Calculated properties

PET-MAD, by classical dynamics at 300 K predicts that LaB6 [Pm-3m] (temperature: 1600) has a linear thermal expansion coefficient at room temperature from molecular dynamics with a universal interatomic potential of 6.4 ×10⁻⁶ K⁻¹.
DD-r²SCANH with spin-orbit coupling predicts that caesium zirconate (Cs$_{2}$ZrO$_{3}$) [Cmcm] has a calculated band gap E$_{g}$ of 6.86 eV.
a fit to the RPA's screening (on r²SCAN's bands) predicts that NaH$_{2}$S(SeH) [Pmc2$_{1}$] has a range-separation parameter of the model dielectric function of 1.12 Å⁻¹.
PBE gives Al4SiTe4 [I-4] a net magnetization of 0.00 Bohr magnetons per atom.
rev-vdW-DF2 predicts that SnNbS2 [P63/mmc] has a cell volume per atom of 21.0 Å³ per atom. In the lab, it shows a volume of 20.78 Å³/atom (diffraction).
r2SCAN gives NaP$_{5}$ [P2$_{1}$/m] an electronic contribution to the dielectric constant of 8.61.
r²SCAN+rVV10 predicts that Ba$_{2}$In$_{13}$BiTe$_{2}$ [Cmcm] has a calculated band gap E$_{g}$ of 0.00 eV.
optB86b-vdW gives Na$_{4}$Bi$_{2}$Te [P4/mmm] a net magnetization of 0.00 Bohr magnetons per atom.
r²SCAN+rVV10 with independent particles and HSE06's gap predicts that Ca$_{2}$ZnN$_{2}$ [I4/mmm] has a high-frequency dielectric constant ε$_{∞}$ in the independent-particle approximation of 5.68, a polarization anisotropy of the absorption onset of 0.04 eV, a photovoltaic efficiency limit for an absorber thickness of 500 nm of 6.7 % and an absorption coefficient at 589 nm of 0.03 per μm.
r2SCAN predicts that potassium hexafluoroplumbate(IV) (K$_{2}$PbF$_{6}$) [P31c] has a cell volume per atom of 16.8 Å³ per atom.
an optimally tuned hybrid with spin-orbit coupling predicts that Ta$_{2}$Ni$_{3}$S$_{8}$ [Pbam] has a calculated band gap E$_{g}$ of 1.06 eV.
r²SCAN, of the electrons alone, at long wavelengths gives ScBrF2 [P4/mmm] an index of refraction of 1.711 and a Δn of 0.359.
HSE06+D3 gives SrMgS4 [I422] a calculated direct gap E$_{g}$^dir of 2.61 eV, a mass density of 3.33 g/cc and an E$_{compound}$ − E$_{competing}$ phases of 182 meV per atom.
r²SCAN+rVV10 predicts that Tl$_{3}$OBr [Pmma] has a net magnetization of 0.00 Bohr magnetons per atom.
r²SCAN+rVV10 gives ordered Hg$_{0.25}$Zn$_{0.75}$O [C2] a mass density of 7.27 g/cc, an E$_{compound}$ − E$_{competing}$ phases of 39 meV per atom and a cohesive energy per atom of 3.47 eV atom⁻¹.
r²SCAN+rVV10 predicts that Li$_{2}$CeS$_{3}$ [Cmmm] has a mass density of 3.20 g/cc, an E$_{compound}$ − E$_{competing}$ phases of 39 meV per atom and a cohesive energy per atom of 4.55 eV atom⁻¹.
HSE06 predicts that MgSbO(BO$_{3}$) [Pnma] has a static k value of 7.5.
r2SCAN gives Pr2Ni5B4 [C2/m] an E$_{f}$ of -0.47 eV atom⁻¹.
r²SCAN with spin-orbit coupling, by independent particles and with the shift to HSE06's gap, where absorption reaches 1 per μm gives CsLuSn$_{2}$O$_{6}$ [Cmcm] (gap: HSE06, wavelength: 589, thickness: 500) (remark: by direct transitions alone, 0.28 eV above the indirect gap) a photon energy at α = 1 × 10⁴ cm⁻¹ including spin-orbit coupling (SOC) of 4.54 eV.
r2SCAN gives NiPtZn2 [I4/mmm] a mass density of 12.31 g/cc, an E$_{compound}$ − E$_{competing}$ phases of -12 meV per atom, a cohesive energy per atom of 3.77 eV atom⁻¹ and a density of states at the Fermi energy of 0.28 per eV per atom.
PBEsol gives boric oxide (B$_{2}$O$_{3}$) [P3$_{2}$] (remark: without LO-TO splitting) a highest Γ-point phonon frequency of 1262 cm^-1.
r²SCAN+rVV10 predicts that Ba$_{2}$Cd [I4/mmm] has a mass density of 4.66 g/cc, an E$_{compound}$ − E$_{competing}$ phases of -10 meV per atom, a cohesive energy per atom of 2.18 eV atom⁻¹ and a density of states at the Fermi energy of 1.04 per eV per atom.
isotropic Eliashberg theory in PBEsol gives Li4Ba3Bi4 [Immm] a superconducting T$_{c}$ within the isotropic approximation to Eliashberg theory of 0.0 K.
r²SCAN+rVV10 gives Na$_{4}$H$_{2}$Cl [R-3m] a mass density of 1.55 g/cc, an E$_{compound}$ − E$_{competing}$ phases of 73 meV per atom, a cohesive energy per atom of 2.21 eV atom⁻¹ and a density of states at the Fermi energy of 0.08 per eV per atom.